Calculated properties

La3AlO6 [Cmc21], S substituting for O (site 3 of 4), 1 in 24 | HSE06 hybrid DFT | calculated widest gap near the Fermi level: 5.365 eV | calculated gap between filled and empty levels: 5.365 eV
Ga3PAs2 [No. 20] | mBEEF | calculated widest gap near the Fermi level: 1.364 eV | calculated gap between filled and empty levels: 1.364 eV
Cu2PtC6N8H6 [No. 164], neutral C antisite on the Cu site, 69 atoms per supercell | vdW-DF-C09 | calculated widest gap near the Fermi level: 1.247 eV | calculated gap between filled and empty levels: 1.247 eV
RbBiF6 [R-3], neutral O interstitial, 24-atom cell | HSE06 hybrid DFT | calculated widest gap near the Fermi level: 3.840 eV | calculated gap between filled and empty levels: 3.840 eV
wurtz-stannite Ag2CdSiS4 | PBE0 | calculated widest gap near the Fermi level: 2.892 eV | calculated gap between filled and empty levels: 2.892 eV; vs measured: band gap 2.56 eV (powder, diffuse reflectance)
scheelite-type calcium molybdenum oxide, Pb-on-Mo substitution, 1 of 8 replaced | HSE06 hybrid DFT | calculated widest gap near the Fermi level: 2.144 eV | calculated gap between filled and empty levels: 0.478 eV | net spin moment of the cell: 2 μB | largest spin moment on one atom: 0.690 μB; vs measured: undoped CaMoO4 (I41/a): band gap 3.87 eV (powder, optical band gap)
Y3Sc3In2N8 [R-3m] | r2SCAN meta-GGA | calculated widest gap near the Fermi level: 0.936 eV | calculated gap between filled and empty levels: 0.936 eV
Pb6S2Se3Te [No. 164], neutral Te antisite on the S site, 48 atoms per supercell | r2SCAN meta-GGA | calculated widest gap near the Fermi level: 0.652 eV | calculated gap between filled and empty levels: 0.652 eV
ordered GaTe0.25S0.75 [No. 8] | rVV10 | calculated widest gap near the Fermi level: 0.627 eV | calculated gap between filled and empty levels: 0.627 eV
chalcopyrite CuBSe2 [I-42d], Li substituting for Cu, 1 in 10 | HSE06 hybrid DFT | calculated widest gap near the Fermi level: 2.440 eV | calculated gap between filled and empty levels: 2.440 eV
K3InP2 [Ibam], Ga substituting for In, 8.33% Ga | DD-RSH-CAM (remark: doubtful: differences from other cells or methods may come from unequal k-meshes, smearings or other settings) | calculated widest gap near the Fermi level: 1.801 eV | calculated gap between filled and empty levels: 1.801 eV
LiSr4B3N6 [No. 229], Ba-on-Sr substitution, 1 of 16 replaced | HSE06 hybrid DFT | calculated widest gap near the Fermi level: 3.232 eV | calculated gap between filled and empty levels: 3.232 eV
ordered Cd0.5Hg0.5Se0.75Te0.25 [No. 1], Bi-on-Hg substitution (next to 2 Se and 2 Te), 1 of 8 replaced | HSE06 hybrid DFT | calculated widest gap near the Fermi level: 0.874 eV | calculated gap between filled and empty levels: 0.000 eV
ordered W0.5Mo0.5Se1.5Te0.5 [No. 164], Sb-on-Te substitution, 1 of 8 replaced | HSE06+D3(BJ) (remark: doubtful: the moment doesn't fit the electron count, so bands are partly filled on this k-mesh) | calculated widest gap near the Fermi level: 0.720 eV | calculated gap between filled and empty levels: 0.000 eV | net spin moment of the cell: 0.500 μB | largest spin moment on one atom: 0.085 μB
behoite (BeH2O2), As-on-O substitution (site 2 of 2), 1 of 16 replaced | HSE06 hybrid DFT | calculated widest gap near the Fermi level: 2.071 eV | calculated gap between filled and empty levels: 2.071 eV | net spin moment of the cell: 1 μB
cubic trihafnium tetranitride [No. 220] | DFT-LDA | calculated widest gap near the Fermi level: 0.993 eV | calculated gap between filled and empty levels: 0.993 eV; vs measured: band gap 1.8 eV (at an unstated temperature, by x-ray absorption and emission)